Calculated properties

crystal & space group & system & theory & remark & highest zone-center phonon [cm-1] & experimental value \\
\hline
Nb2Zr2CN & P2/m & - & SevenNet-0 (machine-learned potential) & without LO-TO splitting & 611 & - \\
L12 TiAl3 & Pm-3m & -0.5% biaxial strain in the (001) plane & HSE06 & without LO-TO splitting & 359 & - \\
Ga2Al3As3Sb2 & Imm2 & +3% biaxial strain in the (001) plane & MACE-MPA-0+D3(BJ) (machine-learned potential) & without LO-TO splitting & 333 & - \\
tantalum pentoxide (Ta2O5) & C2/m & - & PBEsol & without LO-TO splitting & 984 & - \\
Al2GaP3 & C222 & - & PBEsol & without LO-TO splitting & 444 & - \\
Ga3As2Sb & Pmn21 & - & r2SCAN & without LO-TO splitting & 265 & - \\
HgCd3Te4 & P-43m & - & PET-MAD-S 1.6 (machine-learned potential) & without LO-TO splitting & 140 & - \\
zirconium disulfide (ZrS2) & R-3m & (0001) biaxial strain, ε = +1% & LDA & without LO-TO splitting & 342 & unstrained ZrS2 (P-3m1): highest zone-centre phonon = 335 cm⁻¹ (Raman at room temperature) \\
AlCuF5 & Immm & - & HSE06 & without LO-TO splitting & 699 & - \\
HfSiC2 & P63mc & under 2.5 GPa pressure & r2SCAN & without LO-TO splitting & 873 & - \\
CuHfSc2 & P4/mmm & - & MACE-MPA-0 (machine-learned potential) & without LO-TO splitting & 171 & - \\
Zn2La2AsSbO2 & P4mm & - & r2SCAN & without LO-TO splitting & 409 & - \\
CuPdPtHf & I-4m2 & (001) biaxial strain, ε = +0.8% & r2SCAN & without LO-TO splitting & 178 & - \\
CaAu2Sn2 & I4/mmm & - & PBEsol+D3(BJ) & without LO-TO splitting & 213 & - \\
W2Co2TiHf & Imm2 & - & PET-OMat-S (machine-learned potential) & without LO-TO splitting & 298 & - \\
La2NiP2 & I4/mmm & +1.5% biaxial strain in the (100) plane & PBEsol & without LO-TO splitting & 409 & - \\